ordered Ta0.5Nb0.5Ga3(010) in C2/m, no. 12, thickness t = 3.8 Å by PBE => WF 4.23 eV
PdNiGeSi in Pmn21, (100) surface, 10.1 Å film by PBE => WF 4.58 eV
CoNiSi2(010) in Pmc21, no. 26, thickness t = 11.5 Å by PBEsol => WF 4.26 eV
C3Nb2Ta(10-10) in P-3m1, no. 164, thickness t = 11.0 Å by PBE => WF 4.06 eV
lanthanum metal, thin (10-10)-oriented layer, ≈10 Å thick, La → Li substitution at the outermost La sites by r2SCAN+rVV10 => WF 3.29 eV
fcc titanium(110), thickness t = 4.3 Å by PBE => WF 3.13 eV; vs experimental value: Ti (P63/mmc): work function = 4.33 eV
AlIn in P4/mmm, (101) surface, 7.7 Å film by PBE => WF 3.91 eV
NiRu2(11-20) in P-3m1, no. 164, thickness t = 3.9 Å by AM05 => WF 3.95 eV